Formula  Symmetry  Case  Method  Remark  Result  experiment
Ta2MoSi2  P4/mbm, no. 127  -  MACE-MPA-0 (machine-learned potential)  -  B_0 242 GPa  -
1T-NbS2  P-3m1, no. 164  Br incorporated on the S sublattice, 1 out of 18  r²SCAN+D3(BJ)  -  a 3.391 Å; c-axis length 5.951 Å; ⟨d_NN⟩ (dopant site, 3-fold coordination) 2.759 Å; ΔV_atom/V_atom 2.512 %  -
layered perovskite K2ZnF4 (100)  -  10.2 Å thick layer  GGA-PBEsol  -  surface energy γ 0.36 J m⁻²  -
ordered Al0.375In0.625P0.25Sb0.75  Pm, no. 6  -  r²SCAN  -  mean separation ⟨d⟩ between aluminum and its 4 closest neighbors 2.618 Å; mean separation ⟨d⟩ between indium and its 4 closest neighbors 2.766 Å  -
CaInGe  P63/mmc, no. 194  Ta incorporated on the Ca sublattice (next to 6 Ge), 1 out of 12  r²SCAN+SOC  doubtful: it includes the strain energy of another functional's geometry  substitution energy 3.90 eV  -
Sc2BiO2  I4/mmm  As substituting for Bi, 1 in 5  GGA-PBEsol  -  density of states N(E) averaged over approximately E_F ± 0.4 eV 0.138 states/eV per atom  -
monoclinic HfO2  P21/c  (100) surface, 5.0 Å film  sX-LDA  -  calculated direct gap E_g,dir 4.843 eV  bulk HfO2 (monoclinic, P21/c): smallest direct gap = 5.61 eV (powder, 300 K, diffuse reflectance)
FrMnBr3  P63/mmc, no. 194  -  GGA-PBEsol  not the ground state  C44 3.70 GPa; largest single-site spin moment (m_max) 4.460 Bohr magnetons; Poisson's ratio from the Hill-averaged bulk and shear moduli 0.298; polycrystalline longitudinal sound velocity 2.123 km s⁻¹; polycrystalline shear wave velocity 1.139 km s⁻¹; θ_D^el 118.9 K  -
La2Rh3ZnP4  P-4m2, no. 115  In incorporated on the Zn sublattice, 1 out of 4  TM  doubtful: it includes the strain energy of another functional's geometry  substitution energy 0.62 eV  -
La6Ge3I5  P-1, no. 2  Cl incorporated on the I sublattice (site 2 of 3), 1 out of 10  r²SCAN+D3(BJ)-ATM  doubtful: it includes the strain energy of another functional's geometry  substitution energy -0.82 eV  -
scheelite LuNbO4  I41/a, no. 88  -  GGA-PBEsol  -  directionally averaged hole effective mass (harmonic mean) 1.920 mₑ  -
LiO  P-6m2, no. 187  neutral O vacancy, 48-atom host supercell, O-rich regime  HSE06  doubtful: it includes the strain energy of another functional's geometry  defect formation enthalpy ΔH_f -0.02 eV  -
Na3BS3  C2/c, no. 15  neutral F interstitial, 28-atom supercell, referenced to the pure elements  vdW-DF-cx  doubtful: it includes the strain energy of another functional's geometry  defect formation enthalpy ΔH_f -2.10 eV  -
Ca2ScTaO6  Fm-3m, no. 225  -  HSE06  -  formation energy from the elements -3.23 eV/atom  -
TlCrO2Cl2  Pmm2, no. 25  Co incorporated on the Cr sublattice, 1 out of 4  LDA  doubtful: the moment doesn't fit the electron count, so bands are partly filled on this k-mesh  calculated energy of the lowest unoccupied state relative to the highest occupied state 0.000 eV  -
AgCu (101)  P4/nmm, no. 129  8.3 Å thick layer  r²SCAN  -  density of states N(E) averaged over approximately E_F ± 0.2 eV 0.302 states/eV per atom  -